Simulation summary

BaPtAs (space group P213), r2SCAN lattice parameters and atomic positions by hybrid DFT (HSE06) (remark: without dispersion, so weakly bound layers or chains may lie too far apart) => mean Fermi velocity vF 3.57 ×10⁵ m/s
AlN(10-10), with one NH2 on each top Al and one H on each top N, reaction N-H* + Sn(NMe2)4 → N-Sn(NMe2)3* + HNMe2 (first ligand exchange), 0.93 nm² cell by rev-vdW-DF2//r²SCAN+rVV10 (remark: not checked against measurements) => adsorption energy of the reactant before it reacts (negative values mean binding) -0.73 eV, ΔE_rxn from the separated reactants to the separated products -0.32 eV, best-site reaction energy including product desorption, from separated reactants to separated products (best of the sites found) -0.60 eV, ΔE_rxn from the separated reactants to the adsorbed products, prior to desorption -0.25 eV, desorption energy of the volatile product -0.06 eV
β-phase Si3N4(0001) with 6.0 OH and 6.0 NH per square nanometre and N2H4 adsorbed on it, intact molecule, surface coverage 0.67 nm^-2 by rev-vdW-DF2//r²SCAN+rVV10 (remark: not checked against measurements; the surface is metastable, as it has a lower form) => binding energy to the surface (negative if bound) -0.86 eV
isolated P⁰–Ba⁰ atom pair, lowest state found, head-on (180° c.m. scattering), c.m. energies by scalar-relativistic LDA (remark: not checked against measurements) => distance of closest approach at 1000 eV 0.573 angstrom, distance of closest approach at 3000 eV 0.3863 angstrom
gas-phase dissociation InH2(NH3)⁻ (in loosely held pieces) → InH(NH3)⁻ (as loosely held pieces) + H by ωB97M-V//ωB97X-D3(BJ) (remark: not checked against measurements) => ΔE of dissociation at 0 K 2.64 eV
splitting of surface-bound OH into adsorbed hydrogen and oxygen atoms on Al/Ir-terminated IrAl(110) by RPBE//rev-vdW-DF2 (remark: not checked against measurements) => ΔEr (each adsorbed species calculated separately) -0.36 eV
otherwise clean Si(001)-2×1, with its top three layers of Ge, reaction H* + H* → H2(g) (recombinative desorption) at neighbouring atoms of two dimers in one row (Ge-H and Ge-H), 2.36 nm² surface cell by rev-vdW-DF2//r²SCAN+rVV10 (remark: not checked against measurements; a state with two lone dangling bonds may have a lower, spin-polarized form) => overall reaction energy, products separated 0.58 eV, reaction energy to the adsorbed products, before desorption 0.74 eV
a-SiO2 (4.1 OH/nm²), C atom (in C6H6N; bonded to H and 2 C; one of 5 alike) of the adsorbed product of the step OH* + aniline → NHPh* + H2O, adsorbed at an areal density of 0.69/nm² by PBEsol ΔSCF on r²SCAN+rVV10 geometries (remark: not checked against measurements; one small patch, and a learned potential made the glass; the surface is metastable, as it has a lower form; the product may have lower forms) => core-level C 1s binding-energy shift (relative to C bonded to H and 2 C in gaseous aniline, 1.39 and 1.40 Å from its heavy neighbours) 0.02 eV
4H-SiC(0001), with one OH on each top Si atom, reaction O-H* + HfCl4 → O-HfCl3* + HCl (first ligand exchange), 0.98 nm² surface cell by r²SCAN+rVV10 (remark: this method missed its lab check on barriers; on the hexagonally stacked one of this polytype's two terraces) => transition-state energy relative to the adsorbed state 0.29 eV, ETS − E(separated reactants) -0.84 eV, barrier for the back reaction of the adsorbed products 0.59 eV, overall activation energy, largest rise from any state to a later one, with desorption included 0.39 eV
interstitially dissolved H at the [1-10] symmetric tilt Σ3 (112) grain boundary in CsCl-type NiAl, solute concentration at the boundary of 1 atom/0.80 nm² by DFT (r2SCAN) (remark: not checked against measurements) => change in ideal work of separation per segregant atom, Rice-Wang thermodynamic model, segregant at its most favourable site on either fracture surface (negative if embrittling) -1.03 eV, ΔW_sep (solute at its lowest-energy fracture-surface site) -0.21 J/m^2, free surface segregation energy E_seg (bulk NiAl interstitial reference, solute in its lowest-energy site on either fracture surface, exothermic negative) -1.39 eV
free-standing ZrO2 slab (parent phase: polar orthorhombic Pca21, orientation: (011), cation layers: 8), polar axis c, with 1 × (O²⁻ added on the positive face and O²⁻ taken off on the negative face) per 38 Å² cell by r²SCAN+rVV10 (remark: not checked against measurements; it may have no barrier to the lower form; only metastable) => average Bader charge on the cations of cation plane 7, counting from the surface with positive polarization charge 2.66 e, average Bader charge on the cations of cation plane 8, counting from the surface with positive polarization charge 2.60 e
aqueous cleavage of the Ti-N bond of Ti(OH)3-NHTi(OH)3 (a cluster model of the oxidised surface of a nitride of Ti) by oxalic acid, microsolvated by 3 extra waters, 1 mol/L etchant, metal binds the entering ligand first by r²SCAN-D4/SMD//B3LYP-D4 (remark: this method missed its lab check; includes the metal's uptake of water; the metal may hold too few waters; forms with a further bridge, which can be much lower, were left out) => relative Gibbs energy of the pre-reactive complex (25 °C, separated reactants as zero) -14.7 kJ/mol, free energy of TS1 (Ti–O formation with H transfer) relative to the isolated reactants at 25 °C -5.9 kJ/mol, G(first intermediate) − G(separated reactants) at 25 °C (intermediate with the bond intact and a new non-water group on the metal) -35.5 kJ/mol, ΔG(separated reactants → transition state 2) for forming the Ti–O bond at 25 °C -26.8 kJ/mol, G(INT2) − G(separated reactants) at 25 °C (bond intact, new non-aqua ligand on the metal) -99.6 kJ/mol, relative free energy of the product complex (PC) at 25 °C, with the sum of the isolated reactants set to zero -143.1 kJ/mol
gaseous Ru(allyl)I, name: (allyl)iodoruthenium by ωB97X-D3(BJ) => Ru Hirshfeld charge 0.39 e, sum of Hirshfeld atomic charges over the allyl ligand -0.07 e, I Hirshfeld charge -0.32 e, Hirshfeld spin population ρ_spin(Ru) 1.93, Hirshfeld spin population on the allyl ligand 0.01, Hirshfeld spin population ρ_spin(I) 0.06
amorphous InGaZnO_x (In/Ga/Zn molar ratio 10/1/1), O atom (neighbours In at 2.04 Å (which has 5 O), In at 2.08 Å (6 O), In at 2.09 Å (5 O)), defect-free, melt-quenched sample 4 by r²SCAN ΔSCF (remark: not checked against measurements; a learned potential made the glass) => O 1s core-level binding energy shift relative to the O average in the defect-free film -0.24 eV
Ca5Ag3 (space group I4/mcm) by DFT (r2SCAN) => a-axis lattice constant 7.954 angstrom, length of lattice vector c 14.950 angstrom [experimental value: a = 8.039, c = 15.011 Å (diffraction)]
low-density a-InGaZnO4 model with ρ = 4.75 g·cm⁻³, O atom (bonded to 2 In and 2 Zn; 2.84 Å from the defect) at an O vacancy holding one H (charge +1; as H on metal; the missing O was bonded to 1 In and 3 Zn; nearest metals Zn at 1.9 Å, In at 1.9 Å, Zn at 2.0 Å, Zn at 3.1 Å and Zn at 3.2 Å) by DFT (r2SCAN) (remark: such values missed their lab check; a learned potential made the glass) => ¹⁷O quadrupole coupling constant (C_Q) -2.46 MHz, EFG asymmetry parameter η 0.86
gaseous Rh(MeCp), name: (methylcyclopentadienyl)rhodium by CCSD(T)//ωB97X-D3(BJ) (remark: not checked against measurements) => vertical ionisation energy (VIE) 6.39 eV, adiabatic ionisation energy 6.20 eV, EA_v 0.73 eV, EA_adiab 0.76 eV, anion vertical electron detachment energy (VEDE) 0.81 eV
isolated S⁰–Ru⁰ atom pair, lowest-lying state found, measured from the free-atom dissociation limit by scalar-relativistic PBE0 (remark: not checked against measurements) => E_int at R = 2 Å -3.947 eV
protolytic elimination of HBr from MoBr4 + HI to form MoBr3I in the gas phase by transition-state theory with Eckart tunneling on ωB97M-V//ωB97X-D3(BJ) (remark: this method missed its lab check on rates) => base-10 logarithm of the high-pressure-limit probability of reaction per collision at 100 °C -11.8, base-10 logarithm of the high-pressure-limit probability of reaction per collision at 200 °C -10.0, base-10 logarithm of the high-pressure-limit probability of reaction per collision at 300 °C -8.8, base-10 logarithm of the high-pressure-limit probability of reaction per collision at 400 °C -8.0
polar o-Hf0.5Zr0.5O2 co-doped on the cation sublattice with Lu (12.5%) and Nb (12.5%), stress-free, one Hf12Zr12Lu4Nb4O64 SQS, monodomain, 1 = long axis, 3 = polarization direction with fluorite as the nonpolar reference by DFT-LDA (remark: not checked against measurements) => second-order elastic constant C11 391 GPa, second-order elastic constant C22 389 GPa, second-order elastic constant C33 368 GPa, second-order elastic constant C23 131 GPa, second-order elastic constant C13 123 GPa, second-order elastic constant C12 159 GPa
amorphous InGaZnO_x (In/Ga/Zn molar ratio 5/1/3), O atom (bonded to 1 In and 3 Zn; 2.77 Å from the defect) at an O vacancy holding one H (charge -1; as H on metal; the missing O was bonded to 3 In and 1 Zn; nearest metals In at 1.9 Å, Zn at 2.3 Å, In at 2.3 Å, In at 2.5 Å and In at 3.7 Å) by DFT (r2SCAN) (remark: not checked against measurements; a learned potential made the glass; it may ionize in a larger cell; metals trap two of the electrons, and in HSE06 such forms are almost never as stable as charge +1; without the cell's charged background, about 0.2 eV higher per unit of positive charge; with the core hole its sign may differ) => initial-state O 1s core-level shift (CLS) from the mean O binding energy in the defect-free film -0.31 eV, change in the atom's initial-state O 1s binding energy on introducing the defect -0.06 eV
W(110) whose terrace holds 3.5 Cl atoms per nm², etch step *WCl4 + *Cl → WCl5(g) (the W is an adatom, and takes Cl from the terrace), 1.13 nm² surface cell by RPBE//r²SCAN+rVV10 (remark: not checked against measurements; the open-shell product is less sure) => overall energy barrier, desorption included (largest energy rise from any state to any later state) 4.07 eV
regular Al-O bond near the interface of Al2O3 on cation-terminated In0.5Ga0.5As(001), 1.3 Å into the amorphous Al2O3 from interface 1, the upper cation-terminated (001) face of In0.5Ga0.5As against Al2O3, total charge 0, reaction: among the atoms of Al-O + H2, a step that breaks Ga-O, O-Al, O-Al and H-H and forms Ga-H, In-O and O-H by DFT (r2SCAN) (remark: one path at one site in one model; a more direct path may be much lower; the start differs between HSE06 and r2SCAN; not checked against measurements) => Ea,fwd 1.77 eV
gas-phase reaction Se(NMe2)2 + NH3 → Se(NH2)(NMe2) + HNMe2 by CCSD(T)//PBE0-D3(BJ) (remark: not checked against measurements) => ΔrH(298 K) 19.1 kJ/mol